## monoclinic calcium metavanadate (CaV$_{2}$O$_{6}$) in C2/m, #12
r²SCAN results
unit-cell edge length a: 10.13 angstrom
unit cell dimension b: 3.636 angstrom
lattice parameter c: 7.130 angstrom
observed: a = 10.049, b = 3.671, c = 7.033 Å (powder XRD, on the paper's own axes)

## trigonal Ag$_{4}$Cu$_{5}$ in P3m1, #156, magnesium replacing silver (Mg$_{\mathrm{Ag}}$) (site 2 of 4), 6.25% Mg substitution
r²SCAN results
unit-cell edge length a: 2.751 angstrom
lattice parameter c: 19.54 angstrom
⟨d⟩ from the doped site to its 12 NNs: 2.846 angstrom
ΔV/V (per-atom volumes): -0.031 %

## orthorhombic Cu$_{3}$O$_{5}$Sr$_{2}$ in Cmmm, #65
r²SCAN results
unit-cell edge length a: 3.923 angstrom
unit cell dimension b: 19.38 angstrom
lattice parameter c: 3.476 angstrom
density: 5.603 g/cm^3
mean distance to the closest neighbouring atom: 2.053 angstrom
mean interatomic distance between strontium and its 8 nearest neighbouring atoms: 2.623 angstrom
observed: a = 3.929 Å (290 K, powder X-ray diffraction, on the paper's own axes)

## tetragonal zinc germanate (Zn$_{2}$GeO$_{4}$) in I4$_{1}$/amd, #141, tin replacing germanium (Sn$_{\mathrm{Ge}}$), substitution level 1/4
r²SCAN results
unit-cell edge length a: 5.958 angstrom
lattice parameter c: 8.429 angstrom
⟨d⟩ from the doped site to its 4 NNs: 1.967 angstrom
ΔV/V (per-atom volumes): 2.964 %

## monoclinic Ag$_{2}$CdSe$_{2}$SiTe$_{2}$ in C2, #5, bismuth replacing silicon (Bi$_{\mathrm{Si}}$), substitution level 1/4
r²SCAN results
unit-cell edge length a: 13.90 angstrom
unit cell dimension b: 6.125 angstrom
lattice parameter c: 6.102 angstrom
⟨d⟩ from the doped site to its 4 NNs: 2.837 angstrom
ΔV/V (per-atom volumes): 3.114 %

## Ca6PdSb2 in P-62m, As substituting for Sb, 1 in 6
r²SCAN results
unit-cell edge length a: 8.261 angstrom
lattice parameter c: 4.526 angstrom
⟨d⟩ from the doped site to its 9 NNs: 3.243 angstrom
ΔV/V (per-atom volumes): -1.666 %

## rhombohedral Al$_{5}$Ga$_{3}$P$_{8}$ in R3m, #160
r²SCAN results
unit-cell edge length a: 3.868 angstrom
lattice parameter c: 75.77 angstrom

## MoSi2-type PdTi$_{2}$, manganese replacing palladium (Mn$_{\mathrm{Pd}}$), substitution level 1/9
r²SCAN results
unit-cell edge length a: 3.084 angstrom
lattice parameter c: 9.927 angstrom
⟨d⟩ from the doped site to its 8 NNs: 2.657 angstrom
ΔV/V (per-atom volumes): -1.213 %

## tetragonal Ag$_{2}$CuSe$_{4}$Sn in I$\bar{4}$, #82, cobalt replacing copper (Co$_{\mathrm{Cu}}$), substitution level 1/4
r²SCAN results
unit-cell edge length a: 5.975 angstrom
lattice parameter c: 11.46 angstrom
⟨d⟩ from the doped site to its 4 NNs: 2.392 angstrom
ΔV/V (per-atom volumes): 0.381 %

## tetragonal CaCu$_{2}$O$_{2}$ in I4$_{1}$/amd, #141
r²SCAN results
unit-cell edge length a: 5.241 angstrom
lattice parameter c: 9.547 angstrom

## tetragonal B$_{4}$BaPt$_{4}$ in I4/m, #87, aluminum replacing boron (Al$_{\mathrm{B}}$), substitution level 1/12
r²SCAN results
unit-cell edge length a: 8.531 angstrom
lattice parameter c: 3.627 angstrom
⟨d⟩ from the doped site to its 6 NNs: 2.367 angstrom
ΔV/V (per-atom volumes): 3.408 %

## cubic CoF$_{6}$MgTl$_{2}$ in Fm$\bar{3}$m, #225, copper replacing cobalt (Cu$_{\mathrm{Co}}$), substitution level 1/4
r²SCAN results
unit-cell edge length a: 8.201 angstrom
⟨d⟩ from the doped site to its 6 NNs: 2.115 angstrom
ΔV/V (per-atom volumes): 0.135 %

## orthorhombic Cu$_{2}$SiTe$_{4}$Zn in Fmm2, #42
PBEsol results
unit-cell edge length a: 8.408 angstrom
unit cell dimension b: 8.415 angstrom
lattice parameter c: 11.78 angstrom
density: 5.826 g/cm^3
mean distance to the closest neighbouring atom: 2.548 angstrom
mean interatomic distance between copper and its 4 nearest neighbouring atoms: 2.529 angstrom
observed: Cu2SiTe4Zn (stannite, I-42m): density = 5.77 g/cm³ (300 K, X-ray)

## hexagonal trinickel silicide (Ni$_{3}$Si) in P6$_{3}$/mmc, #194, aluminum replacing nickel (Al$_{\mathrm{Ni}}$), substitution level 1/18
r²SCAN results
unit-cell edge length a: 4.956 angstrom
lattice parameter c: 3.991 angstrom
⟨d⟩ from the doped site to its 12 NNs: 2.487 angstrom
ΔV/V (per-atom volumes): 1.413 %

## orthorhombic Si$_{6}$Ti$_{2}$V in C222, #21
r²SCAN results
unit-cell edge length a: 4.636 angstrom
unit cell dimension b: 8.078 angstrom
lattice parameter c: 6.468 angstrom

## monoclinic Ag$_{2}$In$_{2}$STe$_{3}$ in C2, #5, chlorine replacing sulfur (Cl$_{\mathrm{S}}$), substitution level 1/4
r²SCAN results
unit-cell edge length a: 14.09 angstrom
unit cell dimension b: 6.411 angstrom
lattice parameter c: 6.371 angstrom
⟨d⟩ from the doped site to its 4 NNs: 2.852 angstrom
ΔV/V (per-atom volumes): 2.132 %

## tetragonal MgMoPt$_{6}$ in P4/mmm, #123, indium replacing magnesium (In$_{\mathrm{Mg}}$), substitution level 1/4
r²SCAN results
unit-cell edge length a: 3.939 angstrom
lattice parameter c: 7.912 angstrom
⟨d⟩ from the doped site to its 12 NNs: 2.841 angstrom
ΔV/V (per-atom volumes): 0.882 %

## orthorhombic tantalum pentoxide (Ta$_{2}$O$_{5}$) in Cmmm, #65
r²SCAN results
unit-cell edge length a: 3.838 angstrom
unit cell dimension b: 13.03 angstrom
lattice parameter c: 3.858 angstrom

## purple gold (AuAl$_{2}$), gallium replacing aluminum (Ga$_{\mathrm{Al}}$), substitution level 1/16
r²SCAN results
unit-cell edge length a: 6.009 angstrom
⟨d⟩ from the doped site to its 4 NNs: 2.625 angstrom
ΔV/V (per-atom volumes): 0.135 %

## Fe3As in Pm-3n, Al substituting for As, 1 in 8
PBEsol results
unit-cell edge length a: 4.537 angstrom
⟨d⟩ from the doped site to its 12 NNs: 2.535 angstrom
ΔV/V (per-atom volumes): -0.212 %

## SrMg2N2 in P4mm, Cu substituting for Mg, 8.33% Cu
r²SCAN results
unit-cell edge length a: 3.761 angstrom
lattice parameter c: 5.710 angstrom
⟨d⟩ from the doped site to its 4 NNs: 2.253 angstrom
ΔV/V (per-atom volumes): -0.672 %

## Ag2Al in P-62m
r²SCAN results
unit-cell edge length a: 7.726 angstrom
lattice parameter c: 2.863 angstrom

## rhombohedral Ga$_{8}$NP$_{7}$ in R3, #146
r²SCAN results
unit-cell edge length a: 9.238 angstrom
lattice parameter c: 11.40 angstrom

## hexagonal Cu$_{3}$Ir in P6$_{3}$/mmc, #194
r²SCAN results
unit-cell edge length a: 5.189 angstrom
lattice parameter c: 4.204 angstrom
density: 12.97 g/cm^3
mean distance to the closest neighbouring atom: 2.575 angstrom
separation of the closest pair of atoms: 2.570 angstrom